Calculated properties

- LuH2Cl (space group R-3m): DFT-LDA electron effective mass 0.66 m_0
- LuNbS4 (space group No. 88): PBEsol+DMFT calculated band-gap energy 0.9 eV
- Ba3BeN2O (space group No. 123): HSE (remark: without LO-TO splitting) top zone-centre optical mode 1206 cm-1
- SrLaZnIn (space group No. 216), on the lattice of CaLaZnIn: r2SCAN+SOC electronic DOS in a window of about ±0.2 eV centered on the Fermi energy 0.582 states/eV per atom, ⟨vF⟩ 3.450 10⁵ m/s
- V2AlC MAX phase, +4.5% uniaxial strain along [1-100], other dimensions held: HSE calculated band-gap energy 0.0 eV [experiment: unstrained V2AlC (MAX phase, P63/mmc): band gap 0 eV (a metal, no gap)]
- Mo4Se3 (space group R-3m), on the lattice of Bi4Se3: optB86b-vdW net magnetization 0.8 Bohr magnetons per atom
- Ca2Co2BSi (space group No. 71): DFT-LDA electronic DOS in a window of about ±0.2 eV centered on the Fermi energy 0.493 states/eV per atom
- Cd5Sn3Se8 (space group R-3m), +3% biaxial strain in the (0001) plane, other dimensions held: r2SCAN+SOC calculated band-gap energy 0.0 eV
- RuPt5 (space group No. 65), on the lattice of RuIr5: r²SCAN calculated band-gap energy 0.0 eV
- wurtzite GaN: GGA-PBEsol (remark: without LO-TO splitting) top zone-centre optical mode 678 cm-1 [experiment: highest zone-centre phonon 692 cm⁻¹ (300 K, inelastic x-ray scattering)]
- MgLuPt2Al2 (space group No. 164): r²SCAN formation energy from the elements -1.0 eV/atom
- SrMg2BiSb (space group Cmcm): PBEsol+D3(BJ) (remark: doubtful: the cell and its end members may not have kept one structure) formation energy referenced to the I4/mmm phases of SrMg2Bi2 and SrMg2Sb2 1.065 meV per atom